Computed values

formula; symmetry; system; functional; remark; result; measured
ZnN6; C2; Cl at the Zn position (ClZn), 12.5% Cl doping; DFT-r2SCAN; -; "lattice constant a 11.20 angstrom; cell parameter along the b axis 5.682 angstrom; cell parameter along the c axis 7.261 angstrom; relative variation of the volume per atom 3.055 %"; -
(100) InSn3Bi surface; P21/m; 7.7 Å thick film; mBEEF; doubtful: it includes the strain energy of another functional's geometry; specific surface energy 0.27 J m-2; -
ZrTiSe2S2; P2/m; -; rev-vdW-DF2; -; "near-Fermi-level density of states (DOS, window half-width ≈ 0.4 eV) 0.212 states/eV per atom; ΔE_mix vs. P2/m ZrTiSe4 and P2/m ZrTiS4 -4.632 meV per atom"; -
VSnS4; P21/c; -; OFR2; -; "near-Fermi-level density of states (DOS, window half-width ≈ 0.4 eV) 0.411 states/eV per atom; spin polarisation near the Fermi level 33.60 %; largest atomic spin magnetic moment 1.526 μ_B"; -
(001) A15 molybdenum surface; -; 10.6 Å thick film; DFT-HSE06; -; near-Fermi-level density of states (DOS, window half-width ≈ 0.2 eV) 0.633 states/eV per atom; -
KLiCu2Cl4; I222; (001) surface, 8.0 Å film; DFT-HSE06; -; "mean NN distance 2.321 angstrom; film thickness t from the outermost nuclear positions 6.997 angstrom; separation of the closest pair of atoms 2.135 angstrom"; -
LaNi3Zn2; -; (110) film, about 12 Å thick (on the ordered crystal's own axes), with Co for the outermost Ni; DFT-PBEsol; -; magnetic moment per atom 0.10 μ_B/atom; -
MgGa2Se3Te; C2; -; DFT (LDA); -; average volume per atom 26.1 Å³/atom; -
YZrP2; R-3m; (10-10) surface, 7.7 Å film; DFT-HSE06; -; theoretical bandgap 0.00 eV; -
SnTaVS6; Cm; -; rev-vdW-DF2; -; "near-Fermi-level density of states (DOS, window half-width ≈ 0.2 eV) 0.418 states/eV per atom; spin polarisation near the Fermi level 30.80 %; largest atomic spin magnetic moment 0.859 μ_B"; -
Sn4S3Se4Te; R3m; neutral S-site vacancy (VS), 24-atom cell, chemical potentials of the pure elements; DFT-HSE06; doubtful: it includes the strain energy of another functional's geometry; energy of formation 1.34 eV; -
Cs2InBr5; P4/mmm; -; DFT-HSE06; -; average volume per atom 42.8 Å³/atom; -
(111) vacancy-ordered double perovskite rubidium hexachlorozirconate surface; -; 17.5 Å thick film; DFT (LDA); -; conduction band minimum below the vacuum level 3.53 eV; -
(110) TiV2 surface; I4/mmm; 4.3 Å thick film; DFT-r2SCAN; -; "mean NN distance 2.336 angstrom; film thickness t from the outermost nuclear positions 2.106 angstrom; separation of the closest pair of atoms 2.232 angstrom"; -
PuOsB2; Pnma; -; DFT-PBEsol; -; "lattice constant a 5.655 angstrom; cell parameter along the b axis 5.320 angstrom; cell parameter along the c axis 6.393 angstrom"; -
Sc2VInN; P4/mmm; neutral In vacancy, 30-atom cell; DFT-r2SCAN; -; "average outward displacement of the defect's nearest neighbors -0.049 angstrom; greatest distance moved by any host atom 0.089 angstrom"; -
B2NP; P-4m2; -; BEEF-vdW; -; average volume per atom 8.7 Å³/atom; -
Hf3FeCo2; P-3m1; neutral Hf-on-Fe antisite, 36-atom cell, from the pure elements; PET-OMat-S (machine-learned potential); -; energy of formation 2.59 eV; -
Ta2NbMoS8; Pmm2; neutral S-site vacancy (VS) (next to 2 Nb and 1 Ta), supercell size: 24 atoms; r2SCAN+rVV10; -; near-Fermi-level density of states (DOS, window half-width ≈ 0.4 eV) 0.390 states/eV per atom; -
LaAlSiO5; C2/c; -; DFT-HSE06; -; mean Si–neighbor distance (4 nearest neighbors) 1.636 angstrom; -
(010) WSi2C3 surface; Imm2; 4.8 Å thick film; BLYP; -; theoretical bandgap 0.00 eV; -
W2Si3Ge; Amm2; (010) surface, 4.6 Å film; DFT-r2SCAN; -; specific surface energy 2.16 J m-2; -
Cd4MgZnS6; P1; -; DFT-r2SCAN; -; formation energy from the elements -0.96 eV per atom; -
perovskite potassium tantalate; -; -; SCAN+rVV10; -; average volume per atom 12.6 Å³/atom; volume 12.69 Å³/atom (298 K, diffraction)
Hf3Ti2C5; C2/m; Ta at the Ti position (TaTi), 1 out of 6; optB86b-vdW; doubtful: it includes the strain energy of another functional's geometry; energy of substitution -0.15 eV; -
SiSn; Fmmm; -; TM; doubtful: it includes the strain energy of another functional's geometry; formation energy from the elements 0.24 eV per atom; -
(010) InGaAsSb surface; Cm; 10.8 Å thick film; r2SCAN+D3(BJ)-ATM; -; specific surface energy 0.59 J m-2; -
NbV5; P-3m1; -; DFT-r2SCAN; -; "lattice constant a 4.307 angstrom; cell parameter along the c axis 5.266 angstrom; D_calc 6.821 g/cm³; mean NN distance 2.556 angstrom; separation of the closest pair of atoms 2.522 angstrom"; -
Ag2RhBr6; P-31m; -; rVV10; -; lowest q = 0 optical phonon frequency ν_opt (minus sign if imaginary) 25.96 cm^-1; -
Ba4Sr5Ir; I4/mmm; neutral Ir interstitial (Ir(i)), supercell size: 30 atoms; r2SCAN+SOC; -; near-Fermi-level density of states (DOS, window half-width ≈ 0.4 eV) 1.025 states/eV per atom; -
γ-brass Ag9In4; -; neutral Ag interstitial (Ag(i)), supercell size: 52 atoms; SOGGA; doubtful; near-Fermi-level density of states (DOS, window half-width ≈ 0.4 eV) 0.240 states/eV per atom; -
(100) Nb2W2Mo3 surface; C2/m; 5.0 Å thick film; HSE03+SOC; -; work function φ 4.03 eV; -